DFT results

Crystal & Symmetry & Case & Functional & Remark & Result & lab value \\
\hline
In1 N2 Sc1 & C2/m & (010) facet, 4.8 Å film & LDA & - & mean nearest-neighbour (NN) spacing 2.171 angstrom; film thickness t from the outermost nuclear positions 3.297 angstrom; min. internuclear distance 2.034 angstrom & - \\
Al1 B1 N2 & P3m1 & - & PBE & - & computed VBM–CBM gap 3.94 eV & - \\
Ge1 O4 Sn1 & Cmmm & - & PBEsol+U & - & computed widest band gap in the vicinity of the Fermi level 0.980 eV; computed energy gap between occupied and unoccupied states 0.980 eV & - \\
4H-GaSe & - & isolated sheet, 2 layers & PBE+D3(BJ) & - & mean nearest-neighbour (NN) spacing 2.468 angstrom; distance between the outermost atomic planes 12.79 angstrom; avg. interlayer spacing 7.962 angstrom & - \\
BN & F-43m & - & PBE0@PBE & - & computed widest band gap in the vicinity of the Fermi level 6.497 eV; computed energy gap between occupied and unoccupied states 6.497 eV & band gap 6.0 eV (cubic) \\
Ge4 Se2 Sn1 Te3 & Cm & (010) facet, 8.2 Å film & LDA & - & ionization potential 4.86 eV & - \\
Li1 Rh1 & P-6m2 & (11-20) facet, 3.9 Å film & PBE & doubtful: it includes the strain energy of another functional's geometry & surface energy γ 1.56 J/m2 & - \\
delta′-NbN & P6$_{3}$/mmc & (10-10) facet, 10.3 Å film & PBE & - & mean nearest-neighbour (NN) spacing 2.171 angstrom; film thickness t from the outermost nuclear positions 9.084 angstrom; min. internuclear distance 2.135 angstrom & - \\
VMnN & I41md & (110) surface, 7.0 Å film & PBE & doubtful & max. atomic spin moment m$_{s}$ 2.166 μB & - \\
cuprite-type Ag$_{2}$O & - & (111) facet, 8.2 Å film & PET-MAD-S 1.6 (machine-learned potential) & - & surface energy γ 0.66 J/m2 & - \\
CuAlCl4 & P-42c & neutral Cu interstitial, 24-atom cell & LDA & doubtful & net spin magnetic moment per cell 0.002 μB; max. atomic spin moment m$_{s}$ 0.000 μB & - \\
InGaSeTe & P3m1 & sheet, 2 layers & r2SCAN & - & CBM depth below vacuum 3.73 eV & - \\
Ga5AlN6 & P3m1 & neutral Cu interstitial, 48-atom cell & PBEsol & - & largest host-atom relaxation distance 0.140 angstrom & - \\
Nb1 O8 Ta1 Y2 & C2 & neutral oxygen self-interstitial, 24-atom cell, from the pure elements & PBE & - & defect formation energy 1.52 eV & - \\
WMoN2 & P-6m2 & (11-20) surface, 5.7 Å film & PBEsol & - & computed VBM–CBM gap 0.00 eV & - \\
chalcopyrite ZnGeAs$_{2}$ & - & (110) facet, 7.9 Å film & LDA & - & mean nearest-neighbour (NN) spacing 2.383 angstrom; film thickness t from the outermost nuclear positions 6.648 angstrom; min. internuclear distance 2.331 angstrom & - \\
MoSSe & Pnma & sheet, 4 layers & LDA & - & computed VBM–CBM gap 0.95 eV & MoSSe (Janus 1H monolayer, P3m1): optical gap 1.75 eV (monolayer, 77 K, photoluminescence) \\
Mo1 S4 Ti1 & R3m & phosphorus atom occupying a sulfur lattice site (site 2 of 4), 1 in 16 & MACE-MPA-0 (machine-learned potential) & doubtful: it includes the strain energy of another functional's geometry & energy of substitution 1.78 eV & - \\
smithsonite (ZnCO$_{3}$) & R-3c & - & PET-MAD-S 1.6 (machine-learned potential) & - & volume 9.3 Å^3/atom & volume 9.39 Å³/atom (diffraction) \\
Ge1 Sb2 Se2 Te2 & - & arsenic atom occupying a tellurium lattice site (site 1 of 2) in a sheet, 1 in 8 & r²SCAN+rVV10 & - & energy of substitution 0.51 eV & - \\
B2 RuTi & Pm-3m & (110) surface, 6.5 Å film & r2SCAN & - & DOS within ~0.2 eV of E$_{F}$ 0.660 states/eV per atom & - \\
NaLiBa6N2 & P-6m2 & neutral Ba interstitial, 30-atom cell & PBEsol & - & largest host-atom relaxation distance 3.938 angstrom & - \\
As2 Cr1 I2 Mo1 & - & isolated sheet & revPBE & doubtful: it includes the strain energy of another functional's geometry & formation enthalpy 0.07 eV per atom & - \\
Pt4S2Se3Te3 & P3m1 & Cl substituting for S (site 1 of 2), 25% Cl & r²SCAN+D3(BJ) & - & unit-cell parameter a 3.821 angstrom; c 20.71 angstrom; mean dopant–neighbour distance over the 3 closest atoms 2.683 angstrom; volume change per atom 0.494 % & - \\